rVV10 predicts that C6H14N2O10 (P-1) has a calculated band gap E_g of 2.37 eV. GGA-PBEsol gives PbPdHf (F-43m) an atomic volume of 21.5 A^3/atom. GGA-PBEsol predicts that Nb5Te4 (I4/m) (under biaxial strain of +1% in the (001) plane, other dimensions fixed) has an average DOS within approximately ±0.2 eV of the Fermi level of 0.592 states/eV per atom, a strain energy per atom of 2.651 meV per atom and an average in-plane normal stress (+ tensile, − compressive) of 2.309 GPa. rVV10 predicts that C20H12F2N4O4 (C2/c) (under biaxial strain of +1.5% in the (100) plane, other dimensions fixed) has an average distance from each atom to its closest neighbor of 1.186 Å, a minimum first-shell distance around N of 1.337 Å and a maximum first-shell bond length around nitrogen of 1.355 Å. MACE-MPA-0 (machine-learned potential) predicts that Au3PdNaC6N6 (P312) (at 16 GPa) has an atomic volume of 12.8 A^3/atom. PET-OMAD-S (machine-learned potential) predicts that Hg3Mg3S4Se2 (P3m1) (remark: without LO-TO splitting) has an ω_max(Γ) of 347 1/cm. HSE gives NaBeSb (P4/nmm) (remark: doubtful: two programs disagree under PBEsol) an electron effective mass m* of 0.32 m_0. r²SCAN gives Co15AgSn4 (P4/mmm) (remark: doubtful) a frequency of the lowest Γ-point optical mode (negative values denote imaginary frequencies) of -119.1 1/cm. GGA-PBEsol gives AmCl2 (P21/c) (remark: without LO-TO splitting) an ω_max(Γ) of 223 1/cm. GGA-PBEsol predicts that MgCd5Se4Te2 (P3m1) has an E_form of -0.59 eV/atom. v2-sregTM gives Ti2Se3Te (P-6m2) (+2.4% uniaxial strain along [0001]) an average DOS within approximately ±0.4 eV of the Fermi level of 0.597 states/eV per atom. r²SCAN gives ZrHf4N4 (I4/m) ((001) in-plane biaxial strain of -0.5%) (remark: doubtful: the average over energy may be far from the value at the Fermi level itself, and can even change the other way) an average DOS within approximately ±0.2 eV of the Fermi level of 0.427 states/eV per atom. MACE-MPA-0 (machine-learned potential) predicts that Au5PbGe (P4/mmm) has a second-order elastic constant C44 of 2.40 GPa, a Poisson's ratio from the Hill-averaged bulk and shear moduli of 0.476, a v_L (polycrystal) of 2.470 km s⁻¹, a transverse elastic wave velocity in the polycrystal of 0.528 km s⁻¹ and a Debye temperature from elastic constants of 65.50 K. Experimentally, AlTi (P4/mmm) has a formation enthalpy of -72.7 kJ/mol. RPA@r2SCAN predicts that gamma-AlTi (P4/mmm) has an E_form of -0.42 eV/atom. HISS gives Pt3Pd3W2 (C222) a calculated band gap E_g of 0.00 eV. r²SCAN predicts that Zn4RhIrMg2 (Amm2) has an average DOS within approximately ±0.2 eV of the Fermi level of 0.307 states/eV per atom. HSE predicts that SnSr2H8 (C2/m) ((001) in-plane biaxial strain of -1%) has a calculated E_g (direct) of 3.615 eV, a strain energy per atom of 0.712 meV per atom and an average in-plane normal stress (+ tensile, − compressive) of -0.636 GPa. HISS predicts that Pd7Rh2 (Fmmm) has a calculated band gap E_g of 0.00 eV. r²SCAN predicts that Ga2Al2NSb3 (Cm) has an average DOS within approximately ±0.2 eV of the Fermi level of 0.132 states/eV per atom. r²SCAN gives TiYF6 (Fm-3m) ((110) in-plane biaxial strain of -1%) (remark: doubtful: the cells may be in different spin or electronic states, so their differences needn't come from the stated change) a strain energy per atom of -28.74 meV per atom and an average in-plane normal stress (+ tensile, − compressive) of -1.366 GPa. r2SCAN+D3(BJ) predicts that ZrHf4S8Te2 (C2/m) (at 2 GPa) has an atomic volume of 23.0 A^3/atom. DFT-LDA predicts that Al2InAs3 (Imm2) (ε_[001] = +1%, uniaxial) has a direction-averaged hole mass m_h (harmonic mean) of 0.174 m_0, a strain energy per atom of 0.507 meV per atom and a σ (uniaxial, tension positive) of 0.687 GPa. r2SCANh gives PbHg2Te3 (Cmc21) a calculated E_g (direct) of 1.809 eV. HSE gives TlNO2 (P3121) ((0001) in-plane biaxial strain of -2.4%) a calculated E_g (direct) of 3.127 eV, a strain energy per atom of 2.589 meV per atom and an average in-plane normal stress (+ tensile, − compressive) of -0.801 GPa.